First-principles data

According to r2SCAN meta-GGA, Zn₂CaN₂ in No. 164 has a calculated electronic band gap of 1.13 eV. In experiments on Zn2CaN2 (P-3m1), the band gap is 1.92 eV (trigonal, isostructural to CaMg2N2, ceramic, 300 K, photoluminescence).

At the optB86b-vdW level, cubic perovskite thallium manganese trichloride in No. 221 shows a calculated minimum direct band gap of 2.39 eV.